| formula | symmetry | system | measured | method | calculated E_g (direct) [eV] |
|---|---|---|---|---|---|
| Al4PSb3 | Pmm2, No. 25 | - | - | WC | 0.581 |
| BaPbLaPO6 | F-43m | +3% biaxial strain in the (001) plane | - | HSE06@PBE | 4.309 |
| CCa4I2Se | C2/m, No. 12 | on the lattice of Ca4CTeI2 | - | HSE06@PBE | 1.860 |
| anatase-type zirconium(IV) oxide | - | - | ZrO2 (monoclinic, P21/c): smallest direct gap = 5.3 eV (electron energy loss spectroscopy) | GW (G₀W₀@PBEsol) | 5.896 |
| BiCl3I3Sb | P3, No. 143 | - | - | HSE06@PBE | 2.877 |
| SnO2 | P42/nmc | - | SnO2 (P42/mnm): band gap = 3.5 eV (approximate) | GW (G₀W₀@PBE) | 2.156 |
| MoS2 (moly disulfide) | - | atomically thin sheet | - | r²SCAN | 1.757 |
| MgO2Zn | Pmma, No. 51 | +1% biaxial strain in the (100) plane | MgO2Zn (alloy, P63mc): band gap = 4.5 eV (film) | LDA (VWN) | 2.297 |
| rhombohedral BiAlO3 | R3c | - | - | PBE0@PBE | 4.997 |
| Br6MgPbSn | P312, No. 149 | at 2 GPa | - | GLLB-SC | 3.302 |
| ZnIn2Se4 (zinc indium selenide) | I-4, No. 82 | -1% biaxial strain in the (001) plane | unstrained ZnIn2Se4 (thiogallate, I-4): smallest direct gap = 1.82 eV (300 K, optical) | GGA-PBEsol | 0.865 |
| Ge4SSe3 | Pm, No. 6 | - | - | HSE | 1.573 |
| CuLu3S3Te2 | P-62m, No. 189 | - | - | DFT-LDA | 1.356 |
| GeSi7 | P-4m2, No. 115 | -3% biaxial strain in the (001) plane | - | PBE0 | 2.091 |
| ZrGe5N8 | R-3m | - | - | PBE0 | 3.087 |
| AlLaO8Ta2 | C2, No. 5 | - | - | HSE | 5.032 |